Simulation summary

Compound, Space group, Case, Functional, Result, measured
In3GaSe3S, #156, "(0001) biaxial strain, ε = -1.2%", PBE+D3(BJ), a-axis length 3.872 angstrom; cell length c 16.53 angstrom; calculated density 5.285 g cm⁻³; mean nearest-neighbor separation 2.572 angstrom; shortest In–neighbor distance in the first coordination shell 2.534 angstrom; maximum first-shell In–neighbour separation r_max 2.787 angstrom, -
Nb2C, #164, -, GGA-PBE, cell volume per atom 14.3 A^3/atom, -
Zr2As3PS12, Pm, -, BLYP, electron band mass 0.65 m_e, -
CoAgCu2, C2/m, +2% biaxial strain in the (001) plane, MACE-MPA-0 (machine-learned potential), cell volume per atom 13.6 A^3/atom, -
In2PAs, #115, -, GGA-PBEsol, cell volume per atom 27.2 A^3/atom, -
Ta3Ti2C5, #12, -, SevenNet-0 (machine-learned potential), cell volume per atom 10.8 A^3/atom, -
Ga2AlN3, #8, -, HSE06@PBE, calculated Eg 3.66 eV, "Ga2AlN3 (alloy, P63mc): band gap 4.09 eV (film, photoluminescence peak)"
Pb2ZrTaO6, #225, -, MACE-MPA-0 (machine-learned potential), "aggregate compressional wave velocity VP 4.975 km s⁻¹; speed of sound (shear waves, polycrystal) 2.449 km s⁻¹; Debye temperature derived from elastic moduli 337.5 K", -